Calculated properties

Calculations on PdSnS [Pca2_1, No. 29] with r2SCAN meta-GGA yield a density of 7.25 g/cm³, an energy above competing phases of -36 meV/atom and a cohesive energy of 3.96 eV/atom.
With r2SCAN meta-GGA, we obtain for the (130) surface of Mg3V2O8 [Cmce] an ionization potential of 7.67 eV.
With r²SCAN+U, we obtain for Mn3(AsO4)2 [P4332] a density of 4.77 g/cm³ and an energy above competing phases of 18 meV/atom.
With r²SCAN+rVV10, we obtain for CaMgP8 [P-1, No. 2] an energy of formation of -0.48 eV per atom.
Calculations on Fe9O10 [P-1, No. 2] with r²SCAN+U+rVV10 yield a volume of 10.6 Å³ per atom.
Calculations on InGa2S4 [P1, No. 1] with the study of doping limits (r²SCAN+rVV10, against HSE06's band edges) yield a n-type doping limit below the conduction-band bottom of 1.05 eV.
With r2SCAN meta-GGA, we obtain for Co3Pd [R-3m] a largest atomic moment of 2.07 μB, a magnetisation of 1.44 T, a size of the spin polarisation at Fermi level of 57 % and a lead of parallel spins over the best other order of 4 meV per magnetic atom.
With r2SCAN meta-GGA, we obtain for ZnGeP2 [I-4] an energy of formation of -0.28 eV per atom. Experimentally, ZnGeP2 (I-42d) has a formation enthalpy of -96.7 kJ/mol.
Calculations on Ca3Mn2Si3O12 [C2/c, No. 15] with HSE06 hybrid DFT yield a theoretical least direct gap of 3.04 eV, a density of 3.83 g/cm³ and an energy above competing phases of 17 meV/atom.
Calculations on Li2Ni2InO5 [C2/m, No. 12] with r2SCAN meta-GGA yield an energy of formation of -1.58 eV per atom.
With HSE06 hybrid DFT, we obtain for Bi2O3 [Pa-3, No. 205] a volume of 18.8 Å³ per atom. Experimentally, Bi2O3 (P-421c) has a volume of 16.88 Å³/atom (diffraction).
Calculations on the (001) surface of LiNi2Ga3 [P4/mmm] with learned potential, on a structure that it relaxed and DFT didn't yield an adsorption energy of H by a learned potential, on a structure that it relaxed and DFT didn't of -0.43 eV.
Calculations on Li8Zn4Al2VSbS16 [P2, No. 3] with r²SCAN+rVV10 yield a density of 2.72 g/cm³, an energy above competing phases of 39 meV/atom and a cohesive energy of 3.75 eV/atom.
With r2SCAN meta-GGA, we obtain for a (001)-oriented Mo2IrPt surface [Pmma, No. 51] (slab: large) an adsorption energy of F by r2SCAN of -0.68 eV.
With r²SCAN+U, we obtain for BeB2O4 [Cc, No. 9] a bulk modulus of 245 GPa.
With G0W0 with spin-orbit coupling, we obtain for LiAlGeSiN4 [Pc] a theoretical band gap of 5.63 eV.
Calculations on Hf3Pd6In [P4/mmm, No. 123] with r2SCAN meta-GGA yield a net moment of 0.00 μB per atom.
Calculations on CoGa3O6 [P2_1/m, No. 11] with r²SCAN+U yield a bulk modulus of 187 GPa.
With the study of doping limits (r²SCAN+rVV10, against HSE06's band edges), we obtain for W2Se3S [R3m] a p-type doping limit above the valence-band top of -1.52 eV and a n-type doping limit below the conduction-band bottom of -0.97 eV.
Calculations on In3Hf6N4 [P-6m2, No. 187] with r2SCAN meta-GGA yield a bulk modulus of 159 GPa.
With r2SCAN meta-GGA, we obtain for HeZr10Si6 [P-62m] (no spin) a density of 5.75 g/cm³, a cohesive energy of 5.69 eV/atom and a states at Fermi level of 0.425 per eV per atom.
With rev-vdW-DF2, we obtain for Al3RhS6 [R3, No. 146] a net moment of 0.00 μB per atom.
Calculations on Cs2Rb6K6Si4Te3F24 [I4mm, No. 107] with r2SCAN meta-GGA yield a shear modulus of 8 GPa and a Young's modulus of 20 GPa.
Calculations on Bi3Te2Se [P-3m1] with r²SCAN+D4 yield an energy of formation of -0.28 eV per atom.